Simulation summary

crystal	space group	experiment	theory	result
NdIrGe	Pnma	-	r2SCAN meta-GGA	plasma energy ħω_p 3.7 eV; r.m.s. band velocity at the Fermi level 0.44 ×10⁶ m/s; logarithmic average phonon frequency ω_log 10 meV; λ-weighted rms phonon frequency √⟨ω²⟩ 12 meV; Eliashberg function moment 2∫ω α²F(ω) dω 95 meV²; phonon energy at which the cumulative electron-phonon coupling λ(ω) reaches half its total 9.9 meV
Pd2Si	P-62m	plasma energy = 2.8 eV (Drude fit to optical constants)	r2SCAN meta-GGA	plasma energy ħω_p 4.5 eV; r.m.s. band velocity at the Fermi level 0.76 ×10⁶ m/s; electronic density of states N(E_F) for both spin directions 0.19 per eV per atom; λ 0.36; transport electron-phonon coupling constant 0.40; phonon energy ħω where cumulative λ_tr(ω) reaches λ_tr/2 7.7 meV